perovskite HfS3Sr in Pnma, no. 62 by r2SCAN+rVV10 -> heat of formation -2.11 eV atom⁻¹
AlIn2Sb3 in I-4m2, no. 119 by r2SCAN+rVV10 -> shear modulus μ 25 GPa, modulus of elasticity 65 GPa
orthorhombic GaLuO3 by HSE06 hybrid DFT -> calculated band gap 5.72 eV
ilmenite-type MnO3Sn by r2SCAN+U -> shear modulus μ 57 GPa, modulus of elasticity 152 GPa
Li2Se4SiZn in I-4, no. 82 by r2SCAN+rVV10 -> magnetization M 0.00 μ_B/atom
AlCo3Mn2 in Cmmm, no. 65 by phonons alone in PBEsol, with the spins held in order, at 300 K -> phonon-limited electrical resistivity at 300 K 12.64 μΩ·cm
ScHfTi6N8 in Fm-3m by r2SCAN meta-GGA -> heat of formation -1.94 eV atom⁻¹
K4CdAs2 in R-3m by evGW0 -> calculated band gap 1.88 eV
Pd2Ti3 in P4/mmm, no. 123 by DFT (PBEsol) -> magnetization M 0.00 μ_B/atom
Ba3Lu2MoO9 in P-3m1 by r2SCAN meta-GGA -> incompressibility 136 GPa
hcp Fe by r2SCAN meta-GGA -> heat of formation 0.17 eV atom⁻¹
P3Rb2 in Fmmm, no. 69 by r2SCAN+rVV10 -> magnetization M 0.00 μ_B/atom
Ga4TbTi2 in I4/mmm, no. 139, gap: HSE06, wavelength: 365, period: 100, width: 30, height: 150 by Meep, on PBEsol -> extinction ratio of the wire grid at 365 nm 31.4 dB, TM transmittance of the wire-grid polarizer at 365 nm 65 %
spinel Ga2O4Zn, temperature: 300 by HSE06 hybrid DFT -> largest eigenvalue of the κl tensor at 300 K (HSE06 + BTE) 23.43 W m-1 K-1, average isotopically pure lattice thermal conductivity at 300 K (BTE, HSE06) 23.80 W m-1 K-1, relative weight of the four-phonon channel in the scattering of phonons that carry heat, from HSE06-based Boltzmann transport at 300 K 3.8 %, phonon mean-free-path at a normalised accumulated thermal conductivity of 0.5 at 300 K (Peierls–Boltzmann equation, HSE06) 181.8 nm, 300 K lattice thermal conductivity (LTC) along a from the Peierls–Boltzmann equation using HSE06 23.43 W m-1 K-1, κL along b at 300 K (BTE, HSE06) 23.43 W m-1 K-1 [experiment: thermal conductivity = 22.1 W/(m K) (single crystal, 295 K, laser flash diffusivity)]
stranskiite (As2CuO8Zn2) by r2SCAN+U -> largest atomic magnetic moment 0.69 μB, Js 0.00 T, min(E_non-FM) − EFM -1 meV per magnetic atom
Ge-I by HSE06 hybrid DFT -> magnetization M 0.00 μ_B/atom